r²SCAN predicts that La2Co2PbSi in No. 99 has a cell volume per atom of 23 Å³ per atom. N12-SX predicts that Be4S3O in No. 215 has a cell volume per atom of 12 Å³ per atom. GGA-PBEsol predicts that LiCdSb in No. 186 has a cell volume per atom of 24 Å³ per atom. In the lab, V (Im-3m) shows a volume of 13.86 Å³/atom (diffraction). OFR2 predicts that V in Fd-3m has a cell volume per atom of 13 Å³ per atom. PET-MAD-S 1.6 (machine-learned potential) predicts that Y3LuCo4 in No. 8 (7.5 GPa) has a cell volume per atom of 18 Å³ per atom. r²SCAN gives CaIrRuSi2 in No. 119 a cell volume per atom of 17 Å³ per atom. SOGGA11 predicts that RuRhPt2Al4 in No. 99 has a cell volume per atom of 14 Å³ per atom. HSE gives Bi4Se3O4 in No. 38 (biaxial ε∥ = -2.4%, (010) plane) a cell volume per atom of 19 Å³ per atom. DFT-LDA predicts that RhAsO4 in No. 65 has a cell volume per atom of 10 Å³ per atom. As measured, unstrained Na (Im-3m) has a volume of 39.49 Å³/atom (293 K, diffraction). r²SCAN predicts that bcc Na (biaxial ε∥ = -1.5%, (111) plane) (remark: doubtful: the k-mesh, or the interpolation on it, may be too coarse) has a cell volume per atom of 37 Å³ per atom. r²SCAN gives MgBe2ZnS4 in No. 111 a cell volume per atom of 18 Å³ per atom. rev-vdW-DF2 predicts that CS2 in No. 64 has a cell volume per atom of 25 Å³ per atom. GGA-PBEsol gives Zn5Se2S2Te in No. 44 a cell volume per atom of 22 Å³ per atom. HSE predicts that NbZr5N6 in No. 123 has a cell volume per atom of 12 Å³ per atom. SOGGA predicts that SiGe3 in No. 166 has a cell volume per atom of 22 Å³ per atom. r²SCAN predicts that Ga4AlAs3Sb2 in No. 160 (biaxial ε∥ = +1.2%, (10-10) plane) has a cell volume per atom of 26 Å³ per atom. HSE06+D3(BJ) gives NbMoS3Se in No. 156 (under uniaxial strain of +1.5% in the [11-20] direction) a cell volume per atom of 18 Å³ per atom. Experiment gives unstrained AlSb (F-43m) a volume of 28.86 Å³/atom (diffraction). r²SCAN predicts that AlSb in No. 216 (biaxial ε∥ = +1%, (111) plane) has a cell volume per atom of 30 Å³ per atom. MACE-MPA-0 (machine-learned potential) predicts that FeCu2Ga4 in No. 139 (biaxial ε∥ = -1%, (100) plane) has a cell volume per atom of 14 Å³ per atom. BLYP predicts that ScO2 in C2/m has a cell volume per atom of 11 Å³ per atom. r²SCAN gives Cd2Be2S3Se in No. 160 (under uniaxial strain of -1.5% in the [1-100] direction) a cell volume per atom of 20 Å³ per atom. GGA-PBEsol gives KYTe2 in No. 166 a cell volume per atom of 34 Å³ per atom. vdW-DF-cx predicts that ScZrNi2 in No. 38 has a cell volume per atom of 16 Å³ per atom. MACE-MPA-0 (machine-learned potential) gives MgCd2Hg2Se5 in No. 119 (under uniaxial strain of -2.4% in the [110] direction) a cell volume per atom of 30 Å³ per atom. r²SCAN gives CsZn2BO3Cl2 in No. 155 (biaxial ε∥ = -1.5%, (0001) plane) a cell volume per atom of 23 Å³ per atom. As measured, MgGa2 (P63/mmc) has a volume of 19.01 Å³/atom (diffraction). r²SCAN predicts that MgGa2 in No. 191 has a cell volume per atom of 18 Å³ per atom. r2SCAN+D3(BJ)-ATM+SOC predicts that ZrTe2 in R-3m has a cell volume per atom of 32 Å³ per atom. PET-OMat-S (machine-learned potential) predicts that Pd5Ag in No. 123 has a cell volume per atom of 16 Å³ per atom. r²SCAN gives ZrOSe in No. 129 a cell volume per atom of 15 Å³ per atom. HSE predicts that MoPd3 in No. 139 has a cell volume per atom of 15 Å³ per atom. r²SCAN gives BaYF5 in No. 123 (biaxial ε∥ = -1.5%, (001) plane) a cell volume per atom of 14 Å³ per atom. GGA-PBEsol gives ZrTiSi in No. 129 a cell volume per atom of 17 Å³ per atom.